First-principles data

Bi2Cd2LiRb (P-3m1, #164) (temperature: 300, doping: 20) was studied in PBEsol, where its n-type Nv*K* at 300 K and a carrier density of 10²⁰ cm⁻³ equals 2.6, its best-to-worst-axis S²σ ratio at 300 K, at the electron concentration that maximises the best-axis S²σ equals 15.5, its p-type Nv*K* at 300 K and a carrier density of 10²⁰ cm⁻³ equals 7.9, its best-to-worst-axis S²σ ratio at 300 K, at the hole concentration that maximizes the best-axis S²σ equals 4.0 and its two-signed Seebeck coefficient S (T = 300 K) equals 0 μV K⁻¹.

AlAu4 (P213, #198) was studied in a learned potential, at 300 K with vibrations, on a structure that the potential relaxed and DFT didn't, where its vibrationally corrected equilibrium volume at 300 K (machine learning interatomic potential) equals 16.55 Å³ per atom. Experimentally, it has a volume of 16.59 Å³/atom (diffraction).